Calculated properties

FeNiCdZn in Pmm2 by PBE -> magnetic moment per atom 0.74 μB per atom
Ni$_5$Pd$_3$ in I4/mmm, -1% isotropic strain within the (001) plane by PBE -> cell length a 5.245 angstrom, length of lattice vector c 7.345 angstrom, volumetric mass density 10.07 g/cm3, mean nearest-neighbour (NN) spacing 2.610 angstrom, shortest center-to-vertex distance in the Pd coordination polyhedron 2.610 angstrom, longest Pd bond length in the first coordination shell 2.623 angstrom
RuCo$_2$Cu in C2/m, +1.2% uniaxial strain parallel to [010] by SevenNet-0 (machine-learned potential) (remark: not the ground state) -> total energy per atom referenced to zero strain 0.636 meV per atom, uniaxial stress (+ tensile, − compressive) 1.418 GPa
Cd5ZnS5Se in P3m1, at 0.5 GPa by PBEsol+D3 -> calculated bandgap energy 0.66 eV
Na$_2$Bi$_2$SO$_3$ in Imm2, at p = 4 GPa by PBE -> cell length a 4.649 angstrom, b lattice parameter 4.732 angstrom, length of lattice vector c 13.78 angstrom, volumetric mass density 5.958 g/cm3, mean nearest-neighbour (NN) spacing 2.347 angstrom, longest Bi bond length in the first coordination shell 2.371 angstrom
Al4HfZrC5 in R3m, -2% biaxial strain in the (0001) plane by r²SCAN+rVV10 -> mean density of states in a window of roughly ±0.4 eV centred on E$_F$ 0.148 states/eV per atom
HfPtS$_4$ in P2/m by LDA -> average volume per atom 19.1 Å³/atom
Mn$_5$Co$_4$Pt in P4/mmm by PBE -> magnetic moment per atom 2.07 μB per atom
Fe$_5$Co$_4$Ni in P4/mmm by PBEsol -> magnetic moment per atom 2.12 μB per atom; vs experiment: Fe5Co4Ni (alloy, Im-3m): saturation moment per atom = 2.126 μB (300 K, VSM saturation at room temperature)
Pb$_2$ZrSnO$_6$ in P4/mmm by PBE -> average volume per atom 14.5 Å³/atom
Ti$_4$V$_3$N$_7$ in C2/m, uniaxial [100] strain of +2%, laterally clamped by GFN1-xTB (tight binding) -> total energy per atom referenced to zero strain 3.578 meV per atom, uniaxial stress (+ tensile, − compressive) 6.472 GPa
ScIn$_2$AlN$_4$ in Pmm2 by PBE -> volumetric mass density 6.408 g/cm3, mean nearest-neighbour (NN) spacing 2.184 angstrom